Calculated properties

| formula | symmetry | case | method | mean atomic volume [A^3/atom] | measured |
|---|---|---|---|---|---|
| Li4Hf2TaV | Pmm2 | 1 + 1 superlattice | DFT-PBEsol | 17.7 | - |
| NbRu$_2$Ti | P4/mmm | - | MACE-MPA-0 (machine-learned potential) | 15.3 | - |
| ordered In$_{0.5}$Al$_{0.5}$Sb | P3m1 | - | MACE-MPA-0 (machine-learned potential) | 33.0 | - |
| 2H-AlCuO$_2$ | - | - | rigid-ion Morse (force field) | 9.8 | volume 9.99 Å³/atom (diffraction) |
| GaAlIn₂P₄ | P4̄m2, No. 115 | 2/2 superlattice | PET-OMAD-S (machine-learned potential) | 22.7 | - |
| AgCu$_3$Ni$_2$Sn$_2$ | Pmm2 | - | DFT-PBEsol | 14.0 | - |
| BiLi$_2$S$_4$Sb | P4/mmm | 1 + 1 superlattice | MACE-MPA-0 (machine-learned potential) | 21.0 | - |
| BaSrHf2O6 | Fm-3m | - | DFT-PBE | 14.5 | - |
| Cu$_2$S$_2$Se$_2$SnZn | C2 | 1 + 1 superlattice | DFT-PBEsol | 21.0 | - |
| ordered Ta$_{0.5}$Nb$_{0.5}$W$_2$ | Cmme | 2 + 2 superlattice | DFT-PBEsol | 16.2 | - |
| S$_2$SeSnTeZr | P3m1 | 2 + 2 superlattice | DFT (LDA) | 24.0 | - |
| AgPd | P3m1 | 2 + 2 superlattice | DFT-PBE | 16.5 | - |
| GeO$_4$V | P-42$_1$m | 2 + 2 superlattice | DFT-PBEsol | 9.6 | - |
| AgCo$_6$Ir | P-3m1 | 2 + 2 superlattice | DFT-PBE | 12.2 | - |
| Ge$_2$SSeSn$_2$Te$_2$ | P4mm | 1 + 1 superlattice | DFT-PBEsol | 26.4 | - |
| Co$_2$Cu$_4$NiPt | P4mm | 2 + 2 superlattice | DFT-PBE | 12.1 | - |
| LiNaNbO$_6$Ta | R3 | 2 + 2 superlattice | MACE-MPA-0+D3(BJ) (machine-learned potential) | 11.5 | - |
| InNb$_3$ | Pm-3n | - | DFT-PBEsol | 18.2 | volume 18.64 Å³/atom (diffraction) |
| As$_2$GaIn$_3$P$_2$ | Pm | 2 + 2 superlattice | PET-OMat-S (machine-learned potential) | 26.6 | - |
| Co$_2$Ge$_3$Ni$_2$Si | P1 | 2 + 2 superlattice | DFT-PBE | 13.1 | - |
| MoS$_2$Se$_2$W | P-6m2 | 4 + 4 superlattice | GFN1-xTB (tight binding) | 18.3 | - |
| CoOSeZn | P3m1 | - | SevenNet-l3i5 (machine-learned potential) | 16.9 | - |
| K4BrClI2 | Cm | 1 + 1 superlattice | PET-OMAD-S+D3(BJ) (machine-learned potential) | 35.1 | - |
| CNNb$_2$ | P4/nmm | - | DFT-PBEsol | 10.8 | - |
| C$_2$N$_2$Nb$_2$TaV | Pm | 1 + 1 superlattice | MACE-MPA-0 (machine-learned potential) | 10.8 | - |
| CuFe$_2$Ni$_6$PtY$_2$ | P-6m2 | 1 + 1 superlattice | DFT-PBEsol | 13.9 | - |
| As$_2$Nb$_3$P$_4$Ta$_3$ | Imm2 | 1 + 1 superlattice | SevenNet-0 (machine-learned potential) | 16.8 | - |
| AgAuCu2Sn2 | I4mm | 1 + 1 superlattice | MACE-MPA-0 (machine-learned potential) | 18.9 | - |
| AlC$_2$GaTi$_4$ | P-6m2 | 1 + 1 superlattice | DFT-PBEsol | 13.5 | - |
| LiNaTe$_4$Zn$_3$ | F-43m | 2 + 2 superlattice | DFT (LDA) | 26.5 | - |
| HfN$_4$TiZr$_2$ | P-6m2 | 3 + 3 superlattice | PET-OMAD-S (machine-learned potential) | 11.0 | - |
| Ge$_6$PbSi$_4$Sn | Pmm2 | 1 + 1 superlattice | PET-MAD-S 1.6 (machine-learned potential) | 23.9 | - |